Computed values

Task: estimate the PBE result for GaBAsSb (#25).
Answer: mass per unit volume 5.458 g/cm^3, average nearest-neighbor distance ⟨dNN⟩ 2.310 Å, lattice parameter a 3.833 Å, b-axis lattice constant 3.886 Å, lattice parameter c 5.662 Å and mean bond length between the B site and its 4 nearest neighbours 2.279 Å

Q: What does PBE give for full-Heusler NbFe2Al?
A: The mass per unit volume is 7.417 g/cm^3, the average nearest-neighbor distance ⟨dNN⟩ is 2.563 Å, the lattice parameter a is 5.919 Å and the mean bond length between the Nb site and its 8 nearest neighbours is 2.563 Å.

Q: What does PBEsol give for KMnH3 (Pm-3m)?
A: The mass per unit volume is 2.756 g/cm^3, the average nearest-neighbor distance ⟨dNN⟩ is 2.102 Å, the lattice parameter a is 3.882 Å and the mean bond length between the K site and its 12 nearest neighbours is 2.745 Å.

Q: What does PBE give for Sc2AlN3 (#71)?
A: The mass per unit volume is 4.147 g/cm^3, the average nearest-neighbor distance ⟨dNN⟩ is 2.141 Å, the lattice parameter a is 3.085 Å, the b-axis lattice constant is 4.466 Å, the lattice parameter c is 9.236 Å and the mean bond length between the Al site and its 6 nearest neighbours is 2.149 Å.

Q: What does r²SCAN give for SrLi2Si2 (I4/mmm)?
A: The mass per unit volume is 2.450 g/cm^3, the average nearest-neighbor distance ⟨dNN⟩ is 2.668 Å, the lattice parameter a is 4.355 Å, the lattice parameter c is 11.27 Å and the mean bond length between the Li site and its 4 nearest neighbours is 2.748 Å.

Task: estimate the r²SCAN result for W5Ta (#65).
Answer: mass per unit volume 18.73 g/cm^3, average nearest-neighbor distance ⟨dNN⟩ 2.740 Å, lattice parameter a 3.189 Å, b-axis lattice constant 4.522 Å, lattice parameter c 13.53 Å and mean bond length between the Ta site and its 8 nearest neighbours 2.789 Å

Task: estimate the r²SCAN result for zirconium silicate (ZrSiO4) (#31).
Answer: mass per unit volume 4.933 g/cm^3, average nearest-neighbor distance ⟨dNN⟩ 1.859 Å, lattice parameter a 3.005 Å, b-axis lattice constant 9.203 Å, lattice parameter c 4.463 Å and mean bond length between the Zr site and its 6 nearest neighbours 2.073 Å
Measurements on ZrSiO4 (zircon, I41/amd) find a density of 4.68 g/cm³ (theoretical density).

Task: estimate the r²SCAN result for ScYO3 (#161).
Answer: mass per unit volume 4.678 g/cm^3, average nearest-neighbor distance ⟨dNN⟩ 2.105 Å, lattice parameter a 5.571 Å, lattice parameter c 14.41 Å and mean bond length between the Y site and its 6 nearest neighbours 2.297 Å
When ScYO3 (perovskite, Pnma) is measured, the density is 4.931 g/cm³ (from unit-cell volume).

Q: What does rev-vdW-DF2 give for GeGa2Se4 (#166)?
A: The mass per unit volume is 5.643 g/cm^3, the average nearest-neighbor distance ⟨dNN⟩ is 2.615 Å, the lattice parameter a is 3.802 Å, the lattice parameter c is 37.23 Å and the average first-shell bond length around the Se site is 2.699 Å.

Q: What does PBEsol give for ordered In0.5Ga0.5N (#115)?
A: The mass per unit volume is 6.627 g/cm^3, the average nearest-neighbor distance ⟨dNN⟩ is 2.014 Å, the lattice parameter a is 3.337 Å, the lattice parameter c is 4.784 Å and the mean bond length between the N site and its 4 nearest neighbours is 2.056 Å.

Task: estimate the PBE result for open-framework silicon (Si24) (#63).
Answer: mass per unit volume 2.113 g/cm^3, average nearest-neighbor distance ⟨dNN⟩ 2.356 Å, lattice parameter a 3.857 Å, b-axis lattice constant 10.76 Å, lattice parameter c 12.76 Å and shortest interatomic distance involving Si 2.351 Å
In the lab, Si (Cmcm) shows a density of 2.163 g/cm³ (Si24) and a = 3.815, b = 10.684, c = 12.628 Å (single crystal, 100 K, single-crystal X-ray diffraction, on the paper's own axes).

Q: What does PBEsol give for magnesium germanium arsenide (MgGeAs2) (#33)?
A: The mass per unit volume is 4.144 g/cm^3, the average nearest-neighbor distance ⟨dNN⟩ is 2.470 Å, the lattice parameter a is 7.014 Å, the b-axis lattice constant is 8.386 Å, the lattice parameter c is 6.726 Å and the mean bond length between the As site and its 4 nearest neighbours is 2.527 Å.